First-principles data

* ordered Hg0.5Zn0.5S (R3m, rhombohedral), under biaxial strain of +3% in the (0001) plane, other dimensions fixed: PET-OMat-S (machine-learned potential) lowest optical phonon at the zone centre (negative if imaginary) 43.63 cm⁻¹
* CrZrCN (R3m), -1.5% biaxial strain in the (0001) plane: SevenNet-0 (machine-learned potential) (remark: not the ground state) volume 10 Å³/atom
* Ni3Sn-type La3Al (P63/mmc, hexagonal): PBEsol density of states within about 0.2 eV of the Fermi level 1.218 states/eV per atom
* Ba2LaSbO6 (C2/m, monoclinic): PW91 volume 17 Å³/atom
* Mg4Zn3O7 (R-3m), R-3m order with 14% unlike pairs: MACE-MPA-0 (machine-learned potential) formation energy -2.2 eV/atom
* ordered In0.5Ga0.5P0.5As0.5 (Pmm2, orthorhombic): PBEsol (remark: without LO-TO splitting) highest zone-center phonon frequency 318 cm-1
* scandium tantalate (Pnc2, orthorhombic), ε_[001] = +0.8%, uniaxial: HSE06+D3(BJ) calculated band gap 5.2 eV
* tantalum vanadium ruthenium silicide (Ta2VRu3Si3) (Amm2, orthorhombic): SevenNet-0 (machine-learned potential) formation energy -0.6 eV/atom
* ScSbO4 (I-4, tetragonal): r2SCAN mean electron effective mass 1.30 m_e
* ordered Cd0.5Hg0.5Te (P-4m2, tetragonal), -1% (100) biaxial strain: PBEsol (remark: without LO-TO splitting) highest zone-center phonon frequency 151 cm-1
* simple cubic antimony, pressurized to 0.5 GPa: MACE-MPA-0 (machine-learned potential) volume 30 Å³/atom; vs measured: Sb (Pm-3m) at ambient pressure: volume = 31.55 Å³/atom (diffraction)
* Sc3CoSi2Ge (Pnma): PBE formation energy -0.8 eV/atom
* Ga2Al3As4Sb (R3m), +1.2% biaxial strain in the (10-10) plane: GFN1-xTB (tight binding) volume 24 Å³/atom
* Sn4SeTe3 (R-3m): PET-OMAD-S (machine-learned potential) formation energy -0.3 eV/atom
* tungsten hafnium selenide (WHfSe4), sheet: PBE work function 5.5 eV
* NaLiGe2 (C2/c): PBE calculated band gap 0.2 eV
* WRu2 intermetallic (P-3m1, trigonal): PBE bulk modulus 288 GPa
* bismuth tantalate (Cmmm, orthorhombic): PBE volume 15 Å³/atom; vs measured: BiTaO4 (Pnna): volume = 13.72 Å³/atom (diffraction)
* Pb4S3Te (P1): PBE density 7.533 g/cm³, mean distance to the nearest neighbour 3.024 Å
* KEuHfNbO6 (F-43m, cubic): PBEsol largest spin moment on one atom 6.726 μB
* calcium scandium niobium oxide (Ca2ScNbO6) (Pmm2, orthorhombic): rSCAN volume 13 Å³/atom
* marcasite-type osmium diphosphide, ε_[010] = -0.8%, uniaxial: HSE03 calculated band gap 1.3 eV; vs measured: unstrained OsP2 (Pnnm): band gap = 1.13 eV (powder, 298 K, diffuse reflectance)
* zirconium silicate (Pmn21, orthorhombic): r2SCAN (remark: doubtful) mean electron effective mass 0.93 m_e
* half-Heusler YNiBi (F-43m): HSE06 calculated smallest direct gap 1.443 eV